## Ba5Bi2OTe (space group P4/mmm)
HSE06 results
lattice constant a: 5.241 Å
cell parameter along the c axis: 12.90 Å
mass density: 5.849 g/cc
mean NN distance: 3.172 Å

## La6As2SbBi3 (space group C2/m), at 6 GPa
r²SCAN results
lattice constant a: 19.44 Å
lattice constant b: 4.447 Å
cell parameter along the c axis: 8.934 Å
mass density: 7.662 g/cc
mean NN distance: 3.093 Å
minimum first-shell coordination distance d_min of La: 3.042 Å

## ordered Sc0.5In0.5N (space group P3m1), at 12 GPa
r²SCAN results
lattice constant a: 3.665 Å
cell parameter along the c axis: 4.559 Å
mass density: 5.879 g/cc
mean NN distance: 2.116 Å
minimum first-shell coordination distance d_min of In: 2.116 Å
longest In bond length in the first coordination shell: 2.279 Å

## Ti2Sn3S7Se3 (space group P3m1), +0.75% strain applied along the [11-20] axis
rVV10 results
lattice constant a: 3.680 Å
cell parameter along the c axis: 29.48 Å
mass density: 4.366 g/cc
longest S bond length in the first coordination shell: 2.616 Å
mean lateral strain ε_lat: -0.218 %

## MgCu2GeTe4 (space group I-42m), +3% biaxial strain in the (001) plane
r²SCAN results
lattice constant a: 6.353 Å
cell parameter along the c axis: 11.52 Å
mass density: 5.245 g/cc
mean NN distance: 2.635 Å
minimum first-shell coordination distance d_min of Te: 2.598 Å
longest Te bond length in the first coordination shell: 2.847 Å

## K2NiF4-type Rb2MgF4 (space group I4/mmm)
r²SCAN results
lattice constant a: 4.053 Å
cell parameter along the c axis: 13.79 Å
mass density: 3.977 g/cc
mean NN distance: 2.248 Å
expt.: a = 4.055, c = 13.79 Å (K2NiF4 type)

## NbIn (space group P21/m)
r²SCAN results
lattice constant a: 2.984 Å
lattice constant b: 4.873 Å
cell parameter along the c axis: 5.415 Å
mass density: 8.789 g/cc
mean NN distance: 2.832 Å
β angle of the conventional unit cell: 94.61 deg

## SnGe5C2 (space group R3m), +1.5% biaxial strain in the (0001) plane
r²SCAN results
lattice constant a: 3.789 Å
cell parameter along the c axis: 37.13 Å
mass density: 5.460 g/cc
mean NN distance: 2.144 Å
minimum first-shell coordination distance d_min of C: 1.519 Å
longest C bond length in the first coordination shell: 1.519 Å

## PbGe3Si (space group Imm2)
r²SCAN results
lattice constant a: 4.134 Å
lattice constant b: 4.138 Å
cell parameter along the c axis: 29.75 Å
mass density: 5.914 g/cc
mean NN distance: 2.508 Å
minimum first-shell coordination distance d_min of Ge: 2.452 Å

## Sc3RuGaAl2Ge2 (space group Amm2)
r²SCAN results
lattice constant a: 4.081 Å
lattice constant b: 11.49 Å
cell parameter along the c axis: 6.672 Å
mass density: 5.361 g/cc
mean NN distance: 2.647 Å

## La2Rh2Ag (space group P2/m), +1.2% equibiaxial strain in (001)
r²SCAN results
lattice constant a: 4.074 Å
lattice constant b: 3.927 Å
cell parameter along the c axis: 7.774 Å
mass density: 8.179 g/cc
mean NN distance: 2.795 Å
minimum first-shell coordination distance d_min of La: 2.890 Å

## Ga3Al4P6Sb (space group R3m)
r²SCAN results
lattice constant a: 3.932 Å
cell parameter along the c axis: 67.57 Å
mass density: 3.440 g/cc
mean NN distance: 2.382 Å

## Hf3CO2 (space group Immm), -2% equibiaxial strain in (001)
r²SCAN results
lattice constant a: 3.115 Å
lattice constant b: 4.412 Å
cell parameter along the c axis: 10.36 Å
mass density: 13.51 g/cc
mean NN distance: 2.202 Å
minimum first-shell coordination distance d_min of O: 2.233 Å

## InTe (space group R-3m)
r2SCAN+D3(BJ) results
lattice constant a: 4.325 Å
cell parameter along the c axis: 26.75 Å
mass density: 5.574 g/cc
mean NN distance: 2.813 Å
minimum first-shell coordination distance d_min of Te: 2.850 Å
longest Te bond length in the first coordination shell: 2.850 Å
expt.: InTe (I4/mcm): density = 6.29 g/cm³ (298 K)

## ordered Cs0.2K0.4Rb0.4F (space group C2/m), -3% strain applied along the [001] axis
r²SCAN results
lattice constant a: 13.20 Å
lattice constant b: 3.976 Å
cell parameter along the c axis: 9.387 Å
mass density: 3.658 g/cc
mean NN distance: 2.713 Å
minimum first-shell coordination distance d_min of K: 2.648 Å

## TaW3Mo4 (space group Pmmm), +1.5% equibiaxial strain in (100)
r²SCAN results
lattice constant a: 3.150 Å
lattice constant b: 4.549 Å
cell parameter along the c axis: 9.104 Å
mass density: 14.21 g/cc
mean NN distance: 2.750 Å
minimum first-shell coordination distance d_min of W: 2.730 Å

## MgCd2WO6 (space group R3)
r²SCAN results
lattice constant a: 5.423 Å
cell parameter along the c axis: 13.66 Å
mass density: 7.573 g/cc
mean NN distance: 1.993 Å
minimum first-shell coordination distance d_min of W: 1.896 Å
longest W bond length in the first coordination shell: 1.958 Å

## MgGa2Al2 (space group I4/mmm)
r²SCAN results
lattice constant a: 4.105 Å
cell parameter along the c axis: 11.03 Å
mass density: 3.890 g/cc
mean NN distance: 2.616 Å

## RuCo2NiSi8 (space group P4/mmm), +2% equibiaxial strain in (001)
r²SCAN results
lattice constant a: 5.453 Å
cell parameter along the c axis: 5.373 Å
mass density: 5.222 g/cc
mean NN distance: 2.331 Å
minimum first-shell coordination distance d_min of Ni: 2.347 Å
longest Ni bond length in the first coordination shell: 2.347 Å

## ordered In0.25Ga0.25Al0.5P (space group Cm), -4.5% equibiaxial strain in (001)
r²SCAN results
lattice constant a: 12.50 Å
lattice constant b: 3.762 Å
cell parameter along the c axis: 7.043 Å
mass density: 3.668 g/cc
mean NN distance: 2.336 Å
minimum first-shell coordination distance d_min of In: 2.475 Å

## CuAs3O8 (space group C2/m)
r²SCAN results
lattice constant a: 8.058 Å
mass density: 4.374 g/cc
β angle of the conventional unit cell: 98.71 deg

## Cs2OsO2F4 (space group C2/m), -2.4% strain applied along the [001] axis
r²SCAN results
lattice constant a: 10.74 Å
lattice constant b: 6.403 Å
cell parameter along the c axis: 4.867 Å
mass density: 5.597 g/cc
mean NN distance: 2.149 Å
minimum first-shell coordination distance d_min of O: 1.737 Å

## C4S6 (space group P21/c)
rVV10 results
lattice constant a: 5.753 Å
lattice constant b: 6.691 Å
cell parameter along the c axis: 10.43 Å
mass density: 2.090 g/cc
mean NN distance: 1.637 Å
β angle of the conventional unit cell: 108.0 deg
expt.: a = 5.805 Å (293 K, X-ray diffraction, on the paper's own axes)

## Al3NAs2 (space group I-4m2), at 8 GPa
r²SCAN results
lattice constant a: 3.665 Å
cell parameter along the c axis: 14.74 Å
mass density: 4.106 g/cc
mean NN distance: 2.161 Å
minimum first-shell coordination distance d_min of N: 1.983 Å
longest N bond length in the first coordination shell: 1.983 Å